C10H26Cl2MgN6O8 (P-1): calculated and measured properties

Volume
- calculated, r2SCAN+rVV10: 9.03 Å³/atom
- measured: 10.10 Å³/atom (293 K, diffraction)